Calculated properties

When chalcopyrite ZnSiAs2 (I-42d) is calculated with DFT (PBEsol), the compression modulus is 75 GPa.
We ran rigid-ion Morse (force field) on Ca$_2$TiSnO$_6$ (P4/mmm, #123) and found that its compression modulus is 168 GPa.
When rock-salt ScN (Fm-3m) is calculated with r2SCAN meta-GGA, the compression modulus is 214 GPa. When it is measured, the bulk modulus is 221 GPa (powder, synchrotron XRD in a diamond anvil cell to 53.9 GPa).
When MgZn$_3$O$_4$ (P3m1, #156) is calculated with r2SCAN meta-GGA, the compression modulus is 143 GPa.
When In$_2$GaAlO$_6$ (P-6m2, #187) is calculated with SevenNet-l3i5+D3(BJ) (machine-learned potential), the compression modulus is 178 GPa.
We ran PBE+D3(BJ) on In3GaP4 (P-43m) and found that its compression modulus is 70 GPa.
We ran r2SCAN meta-GGA on Co (Fm-3m, #225) and found that its compression modulus is 210 GPa. Experiment gives it a bulk modulus of 187 GPa (fcc).
We ran PET-MAD-S 1.6 (machine-learned potential) on ZrMoN$_2$ (P-6m2, #187) and found that its compression modulus is 217 GPa.
When NaAlSi (P4/nmm, #129) is calculated with WC, the compression modulus is 42 GPa.
When ScInAlN$_3$ (P3m1, #156) is calculated with DFT (PBEsol), the compression modulus is 213 GPa.
When AuGa$_2$ (P-3m1, #164) is calculated with PET-OMat-S (machine-learned potential), the compression modulus is 64 GPa.
We ran MACE-MPA-0 (machine-learned potential) on Sr$_2$AlNbO$_6$ (P4/mmm, #123) and found that its compression modulus is 158 GPa.
We ran r2SCAN meta-GGA on InGaAlAs$_3$ (P3m1, #156) and found that its compression modulus is 67 GPa.
When beta-Sn3N4 (P63/m) is calculated with MACE-MPA-0+D3(BJ) (machine-learned potential), the compression modulus is 139 GPa. Experiment gives Sn3N4 (Fd-3m) a bulk modulus of 158 GPa (powder, high-pressure X-ray diffraction in argon).
When CuInSe$_2$ (P6$_3$/mmc, #194) is calculated with r2SCAN+D4, the compression modulus is 56 GPa. In the lab, CuInSe2 (chalcopyrite, I-42d) shows a bulk modulus of 62 GPa.
We ran DFT (PBEsol) on kyanite (Al$_2$SiO$_5$) and found that its compression modulus is 179 GPa. Experiment gives it a bulk modulus of 190 GPa (kyanite, with K' = 4).